Simulation summary

With r2SCAN+U, we obtain for MoSi$_2$O$_6$ (No. 15) a volume per atom of 12 A^3/atom. Calculations on K$_2$Cd$_3$SnP$_4$ (No. 8) with HSEsol yield a theoretical band gap E$_g$ of 0.1 eV. Calculations on Sr$_2$GeSe$_4$ (No. 40) with HSE06 yield a theoretical band gap E$_g$ of 2.7 eV. As measured, it has a band gap of 2.0 eV (optical). Calculations on Zr3SnO8 (P2) with PBEsol yield an incompressibility of 120 GPa. With r2SCANh, we obtain for scheelite-type zirconium orthogermanate (remark: without LO-TO splitting) a highest Γ-point phonon frequency of 812 cm⁻¹. As measured, ZrGeO4 (I41/a) has a highest zone-centre phonon of 802 cm⁻¹ (powder, Raman spectroscopy). Calculations on Nd$_3$Ag$_4$Sn$_4$ (No. 71) with r2SCAN yield a volumetric mass density of 8.31 g/cc, a formation energy ΔE$_{cp}$ relative to the most competing phases of -35 meV per atom and an electronic density of states at the Fermi level N(E$_F$) of 0.20 per eV per atom. Calculations on KAuSe$_2$ (No. 127) with r2SCAN+rVV10 yield a lattice thermal conductivity along the a axis at 300 K from the Boltzmann transport equation with r2SCAN of 0.83 W/(m K), a κ$_{lat}$,b (300 K, BTE, r2SCAN) of 0.83 W/(m K), a lattice thermal conductivity κ$_L$ in the c direction at 300 K from the phonon BTE with the r2SCAN functional of 7.66 W/(m K), a r2SCAN BTE mean free path Λ$_{50}$ at 50% thermal conductivity accumulation at 300 K of 19.4 nm, a r2SCAN-BTE orientationally averaged lattice thermal conductivity at 300 K in the isotopically pure limit of 3.14 W/(m K) and a four-phonon contribution to the total scattering rate of heat-carrying phonons at 300 K (BTE, r2SCAN) of 12.7 %. With HSE06, we obtain for Y$_4$C$_7$ (No. 14) a magnetization M of 0.0 μB/atom. Calculations on SiSe (silicon monoselenide) (No. 36) with r2SCAN+D4 yield a theoretical band gap E$_g$ of 0.6 eV. With r2SCAN+rVV10, we obtain for Dy2Ti2O5S2 (I4/mmm) a volume per atom of 15 A^3/atom. With HSE06, we obtain for 2H-tungsten(IV) telluride (No. 194) a theoretical E$_g$^dir of 1.36 eV. With HSE06, we obtain for Li$_2$InAlTe$_4$ (No. 82) a lattice thermal conductivity along the a axis at 300 K from the Boltzmann transport equation with HSE06 of 4.64 W/(m K), a BTE-calculated LTC along the b axis at 300 K using HSE06 of 4.64 W/(m K), a lattice part of the thermal conductivity parallel to c at 300 K (Boltzmann transport theory, HSE06 hybrid DFT) of 6.48 W/(m K), a κ-weighted median phonon MFP (HSE06, BTE, 300 K) of 128.2 nm, an average isotopically pure lattice thermal conductivity at 300 K (BTE, HSE06) of 5.37 W/(m K) and a τ$_{4ph}$⁻¹/τ$_{tot}$⁻¹ for heat-carrying phonons at T = 300 K (HSE06, Boltzmann equation) of 15.4 %. Calculations on YMo16O44 (P1) with Meep, on r2SCAN+U with the gap of HSE06 yield a WGP ER (λ = 365 nm) of 2.9 dB and a transmittance of the wire-grid polariser at a wavelength of 365 nm of 87 %. With MPB, on r2SCAN+rVV10 with the gap of HSE06, we obtain for In$_2$S$_3$ (diindium trisulfide) (No. 167) (remark: the shortest wavelength that was tried) a min. wavelength for anomalous dispersion (negative β$_2$) in a waveguide of 928 nm. Calculations on Zn$_3$AlRhO$_6$ (No. 160) with HSE06 yield a theoretical band gap E$_g$ of 2.9 eV. Calculations on Ho$_6$SbO$_{12}$ (No. 148) with r2SCAN, with independent particles yield an Im(ñ) of the film at 193 nm of 0.28 and a n$_{film}$(193 nm) of 2.43.